Q: What does PBE give for WMo3 (No. 65) ([010] axis strained uniaxially by -1.5%)?
A: The calculated Eg is 0.00 eV.

As measured, PtSi (orthorhombic, Pnma) has a density of 12.4 g/cm³ (298 K).
Q: What does PBEsol give for PtSi (No. 198)?
A: The ρ is 12.60 g/cm3, the average nearest-neighbor distance is 2.446 angstrom, the unit-cell parameter a is 4.900 angstrom and the mean Pt-site bond distance (CN = 7) is 2.613 angstrom.

Q: What does PBE give for BeHg3O4 (No. 121) (remark: doubtful)?
A: The average DOS within approximately ±0.2 eV of the Fermi level is 0.086 states/eV per atom.

Q: What does PBE give for γ-Li3AsO4 (Pnma) (+1.5% biaxial strain in the (001) plane) (remark: doubtful: the differences between the cells may be largely numerical noise or rounding)?
A: The electron effective mass is 0.62 m0.

Q: What does r2SCAN+rVV10 give for Cr3RuCN3 (No. 156)?
A: The average DOS within approximately ±0.2 eV of the Fermi level is 0.704 states/eV per atom.

In experiments on HfO2 (monoclinic, P21/c), the smallest direct gap is 5.61 eV (powder, 300 K, diffuse reflectance).
Task: estimate the mBJ result for rutile HfO2 (P42/mnm).
Answer: calculated direct band gap 5.596 eV

Task: estimate the HSE06@PBE result for YAlO3 (No. 148) ((0001) plane strained biaxially by +1.5%).
Answer: calculated Eg 6.44 eV

Q: What does PBE give for Ga4P3Sb (No. 38)?
A: The unit-cell parameter a is 4.014 angstrom, the lattice constant b is 8.052 angstrom, the c is 11.39 angstrom, the ρ is 4.452 g/cm3, the average nearest-neighbor distance is 2.421 angstrom and the shortest bond length from P to its first coordination sphere is 2.369 angstrom.